Simulation summary

Calculations on Li3N (P6/mmm) with MS2 yield a calculated smallest direct band-gap energy Eg,dir of 1.49 eV.
Calculations on Sr2SnSe5 (P21212) with vdW-DF2 yield a calculated smallest direct band-gap energy Eg,dir of 0.72 eV.
Calculations on In4(P2S6)3 (P2_1/c) (on the r2SCAN+rVV10 structure) with r2SCAN0 yield a calculated smallest direct band-gap energy Eg,dir of 3.58 eV.
When Tl2Te3 (C2/c) is measured, the band gap is 0.7 eV (single crystal, conductivity and Hall effect). Calculations on Tl2Te3 (Cc) (on the r2SCAN+rVV10 structure) with CAM-B3LYP yield a calculated smallest direct band-gap energy Eg,dir of 3.39 eV.
Calculations on wolframite InNbO4 with r2SCANh yield a calculated smallest direct band-gap energy Eg,dir of 4.79 eV.
With CAM-B3LYP, we obtain for Tl2BiP2S7 (C2/c) (on the r2SCAN+rVV10 structure) a calculated smallest direct band-gap energy Eg,dir of 5.45 eV.
As measured, Ba5Nb4O15 (P-3m1) has a smallest direct gap of 3.9 eV (powder, diffuse reflectance). Calculations on Ba5Nb4O15 (P-3m1) (on the r2SCAN structure) with G₀W₀@r2SCAN, plus r2SCAN's shift by spin-orbit coupling yield a calculated smallest direct band-gap energy Eg,dir of 4.49 eV.
In experiments on EuCdGeS4 (Ama2), the band gap is 2.5 eV (orthorhombic). Calculations on EuCdGeS4 (Ama2) (on the r2SCAN structure) with hybrid DFT (HSE06) yield a calculated smallest direct band-gap energy Eg,dir of 2.11 eV.
Calculations on rhombohedral CsGeCl3 (R3m) with PBE0 yield a calculated smallest direct band-gap energy Eg,dir of 3.82 eV.
With B3LYP, we obtain for gamma-CsPbI3 (Pnma) (on the r2SCAN+rVV10 structure) a calculated smallest direct band-gap energy Eg,dir of 2.76 eV.
With RPBE, we obtain for MnGeO3 (Pbca) a calculated smallest direct band-gap energy Eg,dir of 0.67 eV.
With mTASK, we obtain for NaCl-type NdN (on the r2SCAN structure) (remark: 4f levels left out) a calculated smallest direct band-gap energy Eg,dir of 0.76 eV.